Calculated properties

## tetragonal Na2CaH2Cl2 [P4/mmm, no. 123]
r2SCAN+D3(BJ) results
volume: 22.8 Å³ per atom

## alpha-CsCl [Pm-3m, no. 221]
DFT-PBE results
remark: doubtful
hole mass (harmonic mean over directions): 1.534 m_e

## ordered Mg0.5Zn0.5Cl2, ultrathin sheet
DFT-PBE results
mean in-plane Young's modulus of the sheet: 39.00 N/m

## Ga2TeS [R-3m]
SCAN results
remark: doubtful: it includes the strain energy of another functional's geometry
energy of formation: -0.25 eV per atom

## orthorhombic KO3Cl [Pnma, no. 62], strained +2.25% in shear between [001] and [100]
DFT (r2SCAN) results
energy relative to the unstrained cell: 0.204 meV/atom
shear stress: 0.175 GPa

## orthorhombic Zr3S4 [Cmmm, no. 65], +3% (100) biaxial strain
DFT-PBE results
volume: 20.3 Å³ per atom

## orthorhombic ordered In0.5Al0.5P0.5Sb0.5 [Pmm2, no. 25]
DFT-PBEsol results
energy of formation: -0.17 eV per atom

## tetragonal ordered Ta0.5Nb0.5Ir [P4/mmm, no. 123], +0.8% (001) biaxial strain
DFT-PBEsol results
strain normal to the (001) plane: -0.656 %

## ZrN [P63/mmc], +1% uniaxial strain along [0001]
rev-vdW-DF2 results
volume: 12.2 Å³ per atom
measured: unstrained ZrN (Fm-3m): volume 11.99 Å³/atom (diffraction)

## WMoS6 [P4/mmm]
PET-MAD-S 1.6 (machine-learned potential) results
volume: 25.4 Å³ per atom

## rhombohedral Li3NbTe3S [R3m, no. 160]
DFT-PBEsol results
volume: 32.1 Å³ per atom

## cubic La3GaBr3 [Pm-3m, no. 221]
DFT-PBEsol results
calculated band gap: 0.00 eV

## orthorhombic Sc3Co2Si3 [Cmcm, no. 63], at p = 5 GPa
PET-OMAD-S (machine-learned potential) results
volume: 14.6 Å³ per atom

## hexagonal InCo2Sb [P-6m2, no. 187]
revPBE results
net moment: 0.42 μB per atom

## monoclinic Ti3GeO8 [P2, no. 3]
DFT-PBEsol results
density: 4.818 g/cm³
mean distance to the nearest neighbour: 1.877 Å
lattice constant a: 4.497 Å
lattice constant b: 5.436 Å
lattice constant c: 4.854 Å
β of the conventional cell: 90.38 °

## tetragonal ZrO2
SevenNet-0 (machine-learned potential) results
elastic constant C44: 5.32 GPa
Poisson's ratio (Hill average): 0.381
longitudinal speed of sound in a polycrystal: 5.925 km/s
transverse speed of sound in a polycrystal: 2.595 km/s
elastic Debye temperature: 383.7 K
measured: Poisson's ratio 0.31 (tetragonal, TZP ceramic); ZrO2 (phase not stated): longitudinal speed of sound 7020 m/s (ceramic, sample density 5.70 g/cm3), transverse speed of sound 3660 m/s (ceramic, sample density 5.70 g/cm3)

## LaYAl2O6 [R32], -2% biaxial strain in the (10-10) plane
DFT-PBEsol results
mean in-plane stress, positive in tension: -8.654 GPa

## tetragonal HfWFe2 [P4/mmm, no. 123]
DFT-PBEsol results
density: 14.05 g/cm³
mean distance to the nearest neighbour: 2.595 Å
lattice constant a: 3.004 Å
lattice constant c: 6.206 Å
mean distance from the Fe site to its 14 nearest neighbours: 2.806 Å

## monoclinic AgCuMn2As2 [Pm, no. 6], uniaxial strain ε = +1.5% along [100]
DFT (LDA) results
density of states within about 0.4 eV of the Fermi level: 0.426 states/eV per atom
largest spin moment on one atom: 3.793 μB

## monoclinic ordered Mg0.2Cd0.8O [Cm, no. 8], uniaxial strain ε = -1% along [010]
HSE03 results
remark: doubtful: it includes the strain energy of another functional's geometry
energy relative to the unstrained cell: 0.606 meV/atom

## normal spinel Mg2TiO4
hybrid DFT (HSE06) results
calculated smallest direct gap: 6.256 eV

## MoAl2 [I4/mmm]
DFT-PBE results
elastic constant C44: 79.75 GPa

## monoclinic ordered Ge0.6Sn0.4Te [C2/m, no. 12]
PET-MAD-S 1.6 (machine-learned potential) results
energy of formation: -0.10 eV per atom

## tetragonal Ba2TiTaO6 [P4/mmm, no. 123], (110)-plane biaxial strain: -3%, cell clamped out of plane
DFT (r2SCAN) results
calculated band gap: 0.00 eV